Computed values

Calculations on stishovite (SiO2) (#136) with DFT (r2SCAN) yield a theoretical smallest direct gap of 6.515 eV. As measured, SiO2 (P42/mnm) has an optical gap of 8.75 eV (single crystal, 290 K, optical absorption threshold).

Calculations on ordered Hg0.5Zn0.5S (#156) (+1% biaxial strain in the (10-10) plane, other dimensions held) with PBE+D3(BJ) yield a theoretical smallest direct gap of 0.517 eV.

With HSE06@PBE, we obtain for wurtzite AlN (+2.4% uniaxial strain along [0001]) a theoretical smallest direct gap of 5.516 eV. As measured, unstrained AlN (wurtzite, P63mc) has a band gap of 6.2 eV (300 K, direct).

With DFT (LDA), we obtain for ordered Ge0.75Si0.25O2 (#65) a theoretical smallest direct gap of 2.189 eV.

With DFT (r2SCAN), we obtain for ordered BaZr0.5Ti0.5O3 (#123) (+2% biaxial strain in the (001) plane) a theoretical smallest direct gap of 2.656 eV.

Calculations on Mg3As2 (#224) with PBE0 yield a theoretical smallest direct gap of 2.274 eV. In the lab, Mg3As2 (cubic, Ia-3) shows a band gap of 2.6 eV.

Calculations on Cd5SeTe4 (R3m) with optB88-vdW yield a theoretical smallest direct gap of 0.392 eV. As measured, Cd5SeTe4 (alloy, F-43m) has a band gap of 1.43 eV (photoluminescence).

Calculations on MgZn2S3 (P3m1) (+1% biaxial strain in the (0001) plane) with mBJ yield a theoretical smallest direct gap of 4.045 eV.

With GW (G0W0@LDA), we obtain for MgO (Fm-3m) a theoretical smallest direct gap of 7.186 eV. In experiments on it, the band gap is 7.8 eV (direct).

Calculations on ordered MoS0.75Te1.25 (#8) (-3.6% uniaxial strain along [010]) with HSE03 yield a theoretical smallest direct gap of 1.135 eV.

Calculations on ordered Mg0.5Hg0.5S (#160) (-2.4% uniaxial strain along [11-20]) with DFT-PBE yield a theoretical smallest direct gap of 0.872 eV.

Calculations on K2Zn6O7 (#136) (-1.6% biaxial strain in the (001) plane) with HSE06@PBE yield a theoretical smallest direct gap of 2.630 eV.

Calculations on NaFeN (#186) (-1% biaxial strain in the (10-10) plane) with GW (G0W0@LDA) yield a theoretical smallest direct gap of 0.692 eV.

Calculations on zinc blende GaN (#216) (+2% biaxial strain in the (110) plane) with DFT-PBE yield a theoretical smallest direct gap of 1.446 eV. In experiments on unstrained GaN (zinc blende, F-43m), the band gap is 3.28 eV (direct).

With DFT-PBEsol, we obtain for Bi4Si3O12 (#220) (-1.6% uniaxial strain along [001]) a theoretical smallest direct gap of 4.005 eV. In the lab, unstrained Bi4Si3O12 (I-43d) shows an optical gap of 4.35 eV (single crystal, transmission cut-off wavelength).

Calculations on h-BN (at 3 GPa) with GW (G0W0@PBE) yield a theoretical smallest direct gap of 4.868 eV. Experiment gives BN (hexagonal (h-BN), P63/mmc) a smallest direct gap of 6.4 eV (film, 300 K, photocurrent spectroscopy).

Calculations on Ga2Al2PSb3 (Pm) (+2.25% biaxial strain in the (001) plane) with DFT (LDA) (remark: doubtful: the gap is so narrow that the bands may be crossed or inverted) yield a theoretical smallest direct gap of 0.080 eV.

Calculations on HfZr2O6 (#5) (-1% uniaxial strain along [001]) with HSE06@PBE yield a theoretical smallest direct gap of 6.175 eV.

With r2SCAN0, we obtain for ZrO2 (#29) (+1.6% uniaxial strain along [001]) a theoretical smallest direct gap of 6.694 eV. Experiment gives unstrained ZrO2 (monoclinic, P21/c) a smallest direct gap of 5.3 eV (electron energy loss spectroscopy).

Calculations on InAlO3 (#194) (on the lattice of InGaO3) with DFT (r2SCAN) yield a theoretical smallest direct gap of 2.853 eV.

Calculations on NaInPI (#160) with DFT-PBEsol yield a theoretical smallest direct gap of 1.163 eV.

Calculations on ordered Mo0.25W0.75S2 (#25) with PBE+D3(BJ) yield a theoretical smallest direct gap of 1.424 eV. In the lab, Mo0.25W0.75S2 (alloy, P63/mmc) shows an optical gap of 1.9 eV (1 layer, reflectance contrast at room temperature).

Calculations on zinc blende InP (#216) with HSE06@PBE yield a theoretical smallest direct gap of 1.482 eV. In the lab, it shows a band gap of 1.35 eV (sphalerite, at Γ).

Calculations on Cd2SeTe (P3m1) with DFT-PBE yield a theoretical smallest direct gap of 0.199 eV.

With DFT-PBE, we obtain for a free-standing 2D crystal of GeSe (-0.5% biaxial strain in its plane) a theoretical smallest direct gap of 2.509 eV.

Calculations on PbAl2ZrO6 (#44) with PW91 yield a theoretical smallest direct gap of 3.141 eV.

Calculations on Cs2InYBrCl5 (#107) (on the lattice of Cs2InBiBrCl5) with DFT-PBE yield a theoretical smallest direct gap of 3.508 eV.

With HSE06@PBE, we obtain for ordered YTa0.5Nb0.5O4 (#71) (at 10 GPa) a theoretical smallest direct gap of 4.519 eV.

Calculations on chalcopyrite BeSiN2 (I-42d) (+1.6% uniaxial strain along [001], other dimensions held) with mBJ yield a theoretical smallest direct gap of 5.156 eV.

With rSCAN, we obtain for ordered ZnSe0.5S0.25Te0.25 (#6) (-0.75% biaxial strain in the (010) plane) a theoretical smallest direct gap of 1.396 eV.

With HSE06@PBE, we obtain for Sr2ZrSnO6 (#87) (-2.4% biaxial strain in the (100) plane) a theoretical smallest direct gap of 6.326 eV.

Calculations on CsHClF (#46) (-1.5% biaxial strain in the (010) plane) with DFT (LDA) yield a theoretical smallest direct gap of 4.930 eV.